Si₈CGe₇ (space group Amm2), +1% strain applied along the [100] axis by PBE => average DOS within approximately ±0.4 eV of the Fermi level 0.064 states/eV per atom
PbZrCl6 (space group Pmma) by LDA (remark: doubtful) => average DOS within approximately ±0.4 eV of the Fermi level 0.294 states/eV per atom
Ni₉Sn₂Sb (space group I4/mmm), +3% strain applied along the [100] axis by r2SCAN (remark: doubtful: the average over energy may be far from the value at the Fermi level itself, and can even change the other way) => average DOS within approximately ±0.4 eV of the Fermi level 0.784 states/eV per atom
Ga₃P₂Sb (space group P2/m), at the lattice parameters of Ga₃As₂Sb by LDA (VWN) => average DOS within approximately ±0.4 eV of the Fermi level 0.511 states/eV per atom
W₂MoReS₈ (space group P-6m2), at 2 GPa by rSCAN => average DOS within approximately ±0.4 eV of the Fermi level 0.275 states/eV per atom
ZrWNi (space group Imma), spin-polarized, FM by r2SCAN => average DOS within approximately ±0.4 eV of the Fermi level 0.970 states/eV per atom, spin polarization P close to the Fermi level 0.81 %, maximum local spin moment 0.453 Bohr magnetons
HgSi4 (space group Fmmm) by PBEsol => average DOS within approximately ±0.4 eV of the Fermi level 0.335 states/eV per atom, highest zone-center phonon frequency of the computed cell 433.9 cm^-1
iron chromium sulfide (space group Fd-3m), +2.4% strain along the [110] axis, no transverse cell relaxation by PBEsol => average DOS within approximately ±0.4 eV of the Fermi level 0.512 states/eV per atom, spin polarization P close to the Fermi level 81.53 %, maximum local spin moment 2.761 Bohr magnetons, energy difference ΔE with respect to the unstrained lattice 4.039 meV per atom, uniaxial stress σ (positive in tension) 3.245 GPa [experiment: FeCr2S4 (Fd-3m): ordered moment 3.69 μB (for Fe, at 4 K, by neutron diffraction, on a powder)]
Si₇C₃Ge₄ (space group R3m) by LDA => average DOS within approximately ±0.4 eV of the Fermi level 0.126 states/eV per atom
RbOs2S6 (space group Fd-3m), on the lattice of CsOs2S6 by PBE => average DOS within approximately ±0.4 eV of the Fermi level 0.979 states/eV per atom
CoNiSi₄ (space group C2/m), biaxially strained by -3% in the (010) plane by PBE => average DOS within approximately ±0.4 eV of the Fermi level 0.193 states/eV per atom, average in-plane stress (σxx + σyy)/2 (tensile > 0) -11.01 GPa
W₅HfCN₅ (space group P3m1) by PBE => average DOS within approximately ±0.4 eV of the Fermi level 0.451 states/eV per atom
TiSi₅C₅Sn (space group P3m1) by PBE => average DOS within approximately ±0.4 eV of the Fermi level 0.217 states/eV per atom, spin polarization P close to the Fermi level 12.45 %, maximum local spin moment 0.291 Bohr magnetons
ZrTi₃Si₈ (space group Amm2), -0.8% strain applied along the [010] axis by LAK => average DOS within approximately ±0.4 eV of the Fermi level 0.251 states/eV per atom
MoCoAl₁₀ (space group R-3), biaxially strained by +2.4% in the (0001) plane by TPSS => average DOS within approximately ±0.4 eV of the Fermi level 0.469 states/eV per atom, energy difference ΔE with respect to the unstrained lattice 9.812 meV per atom, average in-plane stress (σxx + σyy)/2 (tensile > 0) 4.233 GPa
ScTaPt₂Ga₂ (space group Pmc2₁) by LDA => average DOS within approximately ±0.4 eV of the Fermi level 0.638 states/eV per atom